Simulation summary

[DFT-r2SCAN] Ti3LaSi4 (space group Pm), Sb(Si) defect (site 3 of 4), Sb doping level: 6.25%: lattice constant a = 5.284 Å, lattice constant b = 3.762 Å, lattice constant c = 7.230 Å, mean distance from the doped site to its 9 nearest neighbours = 2.843 Å, change in volume per atom = 0.798 %
[DFT-PBE] LaTeF (space group P4/nmm): lattice constant a = 4.310 Å, lattice constant c = 7.709 Å
[DFT-PBEsol] AlGaInP3 (space group P3m1): lattice constant a = 3.954 Å, lattice constant c = 9.699 Å, density = 3.850 g/cm³, mean distance to the nearest neighbour = 2.383 Å, shortest distance between two atoms = 2.344 Å
[DFT-PBEsol] InLiAsCl (space group R3m), Se(Cl) defect, sublattice concentration 1/7: lattice constant a = 4.166 Å, lattice constant c = 20.50 Å, mean distance from the doped site to its 4 nearest neighbours = 2.505 Å, change in volume per atom = -0.718 %
[DFT-PBE] LaOH (space group P4/nmm): lattice constant a = 8.095 Å, lattice constant c = 5.725 Å [experimental value: a = 8.076, c = 5.726 Å (synchrotron X-ray powder diffraction)]
[DFT-r2SCAN] GaB4N5 (space group R3m), C(N) defect (site 1 of 5), C doping level: 6.67%: lattice constant a = 2.675 Å, lattice constant c = 33.59 Å, mean distance from the doped site to its nearest neighbour = 1.547 Å, change in volume per atom = 0.275 %
[DFT-r2SCAN] TaAsP (space group C2/m): lattice constant a = 9.087 Å, lattice constant b = 3.342 Å, lattice constant c = 7.697 Å, density = 9.288 g/cm³, mean distance to the nearest neighbour = 2.541 Å, β of the conventional cell = 118.7 °
[DFT-PBEsol] NbTaS2F4 (space group P4/mmm): lattice constant a = 4.050 Å, lattice constant c = 9.345 Å
[DFT-PBEsol] Al2Ti (space group Cmmm): lattice constant a = 3.900 Å, lattice constant b = 12.05 Å, lattice constant c = 3.972 Å [experimental value: a = 3.959, b = 12.094 Å (diffraction, on the paper's own axes)]
[DFT-PBE] GaTlZnO4 (space group R3m), Cl(O) defect (next to 1 Ga), sublattice concentration 1/16: lattice constant a = 3.456 Å, lattice constant c = 27.26 Å, mean distance from the doped site to its nearest neighbour = 2.324 Å, change in volume per atom = 4.928 %
[DFT-PBEsol] Pd2Co3 (space group I4/mmm): lattice constant a = 2.612 Å, lattice constant c = 17.89 Å, density = 10.60 g/cm³, mean distance to the nearest neighbour = 2.517 Å, shortest distance between two atoms = 2.386 Å
[rVV10] orthorhombic palladium disulfide, Br(S) defect, sublattice concentration 1/16: lattice constant a = 5.594 Å, lattice constant b = 5.693 Å, lattice constant c = 7.599 Å, mean distance from the doped site to its 3 nearest neighbours = 2.663 Å, change in volume per atom = 1.533 %
[DFT-PBEsol] copper dialuminide (space group Cmmm): lattice constant a = 3.884 Å, lattice constant b = 11.63 Å, lattice constant c = 3.790 Å
[DFT-PBEsol] Fe3Ge, (111) slab, around 8 Å in thickness: lattice constant a = 5.087 Å, mean distance to the nearest neighbour = 2.497 Å, height between the outermost atoms = 6.649 Å
[rev-vdW-DF2] Ge4SSeTe2 (space group P21/m): lattice constant a = 8.344 Å, lattice constant b = 4.049 Å, lattice constant c = 11.68 Å, density = 5.537 g/cm³, mean distance to the nearest neighbour = 2.665 Å, β of the conventional cell = 93.67 °
[DFT-PBE] willemite-II silicon nitride, Se(N) defect, sublattice concentration 1/16: lattice constant a = 6.638 Å, mean distance from the doped site to its 3 nearest neighbours = 2.257 Å, change in volume per atom = 6.097 %
[DFT-PBEsol] rutile tin dioxide (space group P42/mnm): lattice constant a = 4.771 Å, lattice constant c = 3.213 Å, density = 6.844 g/cm³, mean distance to the nearest neighbour = 2.067 Å, shortest distance between two atoms = 2.067 Å [experimental value: a = 4.737, c = 3.186 Å (rutile, low temperature), density = 6.95 g/cm³ (298 K)]
[DFT-r2SCAN] Ge2Sn3 (space group C2/m): lattice constant a = 7.618 Å, lattice constant b = 4.398 Å, lattice constant c = 18.15 Å
[DFT (LDA)] CuInO2 (space group P63/mmc), N substituting for O, 6.25% N: lattice constant a = 3.263 Å, lattice constant c = 11.42 Å, mean distance from the doped site to its nearest neighbour = 1.762 Å, change in volume per atom = 0.269 %
[DFT-PBEsol] NbVO4 (space group I-4m2): lattice constant a = 3.857 Å, lattice constant c = 9.646 Å, density = 4.811 g/cm³, mean distance to the nearest neighbour = 1.969 Å, shortest distance between two atoms = 1.967 Å
[DFT-r2SCAN] spinel Ti2LiO4 (space group Fd-3m), Cl(O) defect, Cl doping level: 12.5%: lattice constant a = 8.588 Å, mean distance from the doped site to its 4 nearest neighbours = 2.424 Å, change in volume per atom = 7.434 %
[DFT-r2SCAN] NiCoGeSi (space group Pmm2): lattice constant a = 2.964 Å, lattice constant b = 3.360 Å, lattice constant c = 4.764 Å, density = 7.643 g/cm³, mean distance to the nearest neighbour = 2.347 Å, shortest distance between two atoms = 2.325 Å
[DFT-PBEsol] Zr2ScCN2 (space group P3m1): lattice constant a = 3.240 Å, lattice constant c = 7.906 Å
[DFT (LDA)] titanium monosilicide (space group Cmmm), Zr(Ti) defect, Zr doping level: 12.5%: lattice constant a = 3.625 Å, lattice constant b = 4.158 Å, lattice constant c = 3.782 Å, mean distance from the doped site to its 12 nearest neighbours = 2.781 Å, change in volume per atom = 3.176 %
[DFT-PBEsol] WHfO5 (space group Pmma): lattice constant a = 7.361 Å, lattice constant b = 3.826 Å, lattice constant c = 6.226 Å, density = 8.379 g/cm³, mean distance to the nearest neighbour = 1.915 Å, mean distance from Hf to its 7 nearest neighbours = 2.195 Å
[DFT-r2SCAN] GeC (space group P3m1), N substituting for C (site 4 of 5), 1 in 20: lattice constant a = 3.228 Å, lattice constant c = 13.20 Å, mean distance from the doped site to its 4 nearest neighbours = 2.020 Å, change in volume per atom = 0.003 %
[DFT-PBEsol] Hf2CN (space group R-3m), Zr(Hf) defect (next to 6 C), biaxially strained by -0.5% in the (0001) plane ({111} in cubic notation), 25% replaced by zirconium: lattice constant a = 3.206 Å, lattice constant c = 31.80 Å, mean distance from the doped site to its 6 nearest neighbours = 2.319 Å, change in volume per atom = 0.653 %
[DFT-r2SCAN] HfMoCN (space group P3m1): lattice constant a = 2.992 Å, lattice constant c = 5.757 Å
[DFT-PBEsol] ordered Ba0.5Sr0.5Cl2 (space group P4/mmm), Cs(Ba) defect, Cs doping level: 12.5%: lattice constant a = 5.000 Å, lattice constant c = 7.184 Å, mean distance from the doped site to its 8 nearest neighbours = 3.306 Å, change in volume per atom = 1.242 %
[DFT-r2SCAN] TiTa2NbC4 (space group Cmmm), B substituting for C (next to 1 Nb, 4 Ta and 1 Ti), 25% B: lattice constant a = 6.338 Å, lattice constant b = 8.919 Å, lattice constant c = 3.167 Å, mean distance from the doped site to its 6 nearest neighbours = 2.248 Å, change in volume per atom = 2.251 %
[DFT-r2SCAN] HfNbC2 (space group R-3m), Mo substituting for Nb, 1 in 7: lattice constant a = 3.207 Å, lattice constant c = 15.78 Å, mean distance from the doped site to its 6 nearest neighbours = 2.250 Å, change in volume per atom = -0.608 %
[DFT-PBE] Li2PdAl (space group F-43m): lattice constant a = 6.101 Å [experimental value: a = 6.033 Å (diffraction)]